Computed values

crystal	space group	system	method	remark	result	measured
Zr<sub>3</sub>Cu	Pm-3m	-	MEAM (force field)	-	atomic volume 20.2 Å³/atom	-
PbHfO<sub>3</sub>	Amm2	-1.2% equibiaxial strain in (100)	r2SCAN meta-GGA	-	atomic volume 14.0 Å³/atom	unstrained PbHfO3 (Pbam): volume = 14.10 Å³/atom (100 K, diffraction)
YSc<sub>2</sub>Ga<sub>2</sub>N<sub>5</sub>	R-3m	-	GGA-PBEsol	without LO-TO splitting	ω<sub>max</sub>(Γ) 638 cm⁻¹	-
lambda-MnO<sub>2</sub>	-	-1.5% equibiaxial strain in (001)	GGA-PBEsol	-	ρ 4.554 g/cm3; average distance from each atom to its closest neighbor 1.891 angstrom; shortest Mn–neighbor distance in the first coordination shell 1.891 angstrom; longest center-to-vertex distance in the Mn coordination polyhedron 1.903 angstrom; strain component in the direction normal to (001) 1.331 %	unstrained MnO2 (phase not stated): density = 5026 kg/m³ (298 K)
Sn<sub>3</sub>GeSi<sub>2</sub>N<sub>8</sub>	C2	-	PET-OMAD-S (machine-learned potential)	-	minimum optical phonon frequency ω<sub>min</sub> at the Γ point (imaginary modes negative) 79.77 cm⁻¹	-
Au<sub>2</sub>Cu<sub>2</sub>InSn	I4mm	-	GGA-PBEsol	-	atomic volume 17.6 Å³/atom	-
ZnGeN2	R-3m	-	MACE-MPA-0 (machine-learned potential)	without LO-TO splitting	ω<sub>max</sub>(Γ) 524 cm⁻¹	ZnGeN2 (Pna21): highest zone-centre phonon = 785.9 cm⁻¹ (single crystal, polarized micro-Raman)
YScAl<sub>2</sub>N<sub>4</sub>	P2/m	-0.5% equibiaxial strain in (001)	r2SCAN meta-GGA	-	calculated band gap E<sub>g</sub> 1.00 eV	-
SrPbRu<sub>2</sub>O<sub>6</sub>	I-42m	+2% equibiaxial strain in (110)	MACE-MPA-0 (machine-learned potential)	-	atomic volume 12.9 Å³/atom	-
ordered PtGe<sub>0.25</sub>Si<sub>0.75</sub>	Pmc2<sub>1</sub>	uniaxial [010] strain of +2%	GGA-PBE	-	atomic volume 15.9 Å³/atom	-
MnRuGa<sub>2</sub>	P4/mmm	-	GGA-PBEsol	-	electronic density of states near the Fermi level (within about 0.2 eV) 0.565 states/eV per atom; average electron speed at the Fermi level 3.789 10⁵ m/s; spin polarization P close to the Fermi level -36.34 %; largest single-site spin moment (m<sub>max</sub>) 2.496 Bohr magnetons	-
La<sub>2</sub>BiAlO<sub>6</sub>	P-6m2	lattice parameters set to La<sub>2</sub>YAlO<sub>6</sub> values	r2SCAN meta-GGA	-	harmonic average of the effective mass of holes over crystal directions 1.017 m_0	-
SbSeI	Pnma	uniaxial [100] strain of +0.5%	PET-OMAD-S+D3(BJ) (machine-learned potential)	-	atomic volume 28.2 Å³/atom	unstrained SbSeI (Pnma): volume = 31.15 Å³/atom (diffraction)
MoSi2-type OsAl<sub>2</sub>	-	-0.8% equibiaxial strain in (001)	GGA-PBEsol	without LO-TO splitting	ω<sub>max</sub>(Γ) 467 cm⁻¹	-
CrF<sub>2</sub>	P2<sub>1</sub>/c	under uniaxial strain of +2.25% in the [100] direction, other dimensions fixed	r2SCAN meta-GGA	-	magnetic moment per atom 1.33 μB/atom	-
SnCd<sub>2</sub>SeTe<sub>2</sub>	P-3m1	-	PET-OMat-S (machine-learned potential)	-	C<sub>44</sub> 23.13 GPa; Poisson's ratio (Voigt–Reuss–Hill average) 0.306; longitudinal sound speed in the polycrystalline material 3.333 km s⁻¹; transverse sound velocity v<sub>t</sub> of the polycrystalline aggregate 1.763 km s⁻¹; θ<sub>D</sub> from the mean sound velocity 192.6 K	-
Sc<sub>2</sub>BAlN<sub>4</sub>	P4/mmm	-	GGA-PBEsol	-	ρ 3.991 g/cm3; average distance from each atom to its closest neighbor 1.970 angstrom; a-axis length 3.022 angstrom; c 8.372 angstrom; average B-site bond length (6 nearest neighbors) 2.047 angstrom	-
GaSe	-	sheet, +1.6% biaxial strain in its plane	GGA-PBEsol	-	average distance from each atom to its closest neighbor 2.465 angstrom; z<sub>max</sub> − z<sub>min</sub> of the atomic positions 4.754 angstrom; shortest Se–neighbor distance in the first coordination shell 2.486 angstrom; longest center-to-vertex distance in the Se coordination polyhedron 2.486 angstrom	-
ordered Hf<sub>0.25</sub>Zr<sub>0.75</sub>O<sub>2</sub>	P-4m2	+0.8% equibiaxial strain in (001)	r2SCAN meta-GGA	-	atomic volume 11.4 Å³/atom	-
ordered NiGe<sub>0.5</sub>Si<sub>0.5</sub>	Pmc2<sub>1</sub>	-1% equibiaxial strain in (010)	PET-MAD-S 1.6 (machine-learned potential)	-	strain-induced change in total energy 1.834 meV per atom; half-trace of the in-plane stress tensor (compression negative) -2.359 GPa	-
W<sub>3</sub>MoS<sub>2</sub>Se<sub>6</sub>	Pm	uniaxial [010] strain of +3%	PBE+D3(BJ)	-	atomic volume 19.5 Å³/atom	-
Sb<sub>2</sub>RuFeO<sub>6</sub>	R3	-	r2SCAN meta-GGA	-	atomic volume 13.0 Å³/atom	-
Ga<sub>2</sub>AlAs<sub>3</sub>	Cm	Cm site ordering, fraction of unlike pairs = 44%	GFN1-xTB (tight binding)	-	atomic volume 23.2 Å³/atom	-
Pt<sub>7</sub>Ge<sub>2</sub>Si<sub>2</sub>	P3m1	-	SevenNet-l3i5 (machine-learned potential)	-	atomic volume 16.6 Å³/atom	-
Zr5CoGa3	P63/mcm	-	GGA-PBE	-	magnetic moment per atom 0.00 μB/atom	-
ordered GaP<sub>0.2</sub>As<sub>0.8</sub>	Cm	-	r²SCAN+D4	-	harmonic average of the effective mass of holes over crystal directions 0.143 m_0	-
B4N3As	Pmm2	+1% biaxial strain in the (100) plane, other dimensions held	GGA-PBEsol	-	electronic density of states near the Fermi level (within about 0.2 eV) 0.053 states/eV per atom; strain-induced change in total energy 2.958 meV per atom; half-trace of the in-plane stress tensor (compression negative) 7.073 GPa	-
NaSr<sub>2</sub>SiI	P4mm	-	GGA-PBEsol	-	atomic volume 42.0 Å³/atom	-
SnSi3O8	Cmmm	+2% biaxial strain in the (001) plane	GGA-PBE	-	electron band mass 0.33 m_0	-
ordered AlP<sub>0.25</sub>As<sub>0.75</sub>	Amm2	-	HSE06@PBE	-	calculated band gap E<sub>g</sub> 1.99 eV	-
CoNi	Pm-3m	-	GGA-PBEsol	-	magnetic moment per atom 1.13 μB/atom	Co0.5Ni0.5 (alloy, Fm-3m): saturation moment per atom = 1.14 μB
TiO<sub>2</sub>-II	-	-	GGA-PBE	doubtful	enthalpy of formation -3.02 eV/atom	TiO2 (phase not stated): formation enthalpy = -912 kJ/mol (rhombic form)